Q: What does LDA give for BaIr2Ni [R-3m]?
A: The enthalpy of formation is -0.08 eV/atom.

Q: What does LDA give for rock-salt gallium(III) nitride [Fm-3m]?
A: The enthalpy of formation is -0.35 eV/atom.
When GaN (P63mc) is measured, the formation enthalpy is -100 kJ/mol, or -0.54 eV/atom.

Q: What does PET-MAD-S 1.6 (machine-learned potential) give for Zr2Al [I4/mcm]?
A: The enthalpy of formation is -0.37 eV/atom.

Task: estimate the rev-vdW-DF2 result for Y2Pt3PdGa2 [P3m1] (remark: doubtful: it includes the strain energy of another functional's geometry).
Answer: enthalpy of formation -1.02 eV/atom

Task: estimate the LDA result for Hf2RuRh [P4/mmm].
Answer: enthalpy of formation -0.82 eV/atom

Q: What does r2SCAN give for ZrTi2B2 [I4/mmm]?
A: The enthalpy of formation is -0.53 eV/atom.

Q: What does LDA give for Ba3SrN4Cl2 [P1]?
A: The enthalpy of formation is -1.74 eV/atom.

Task: estimate the PET-MAD-S 1.6 (machine-learned potential) result for BaCaCu2P2 [P-3m1].
Answer: enthalpy of formation -0.95 eV/atom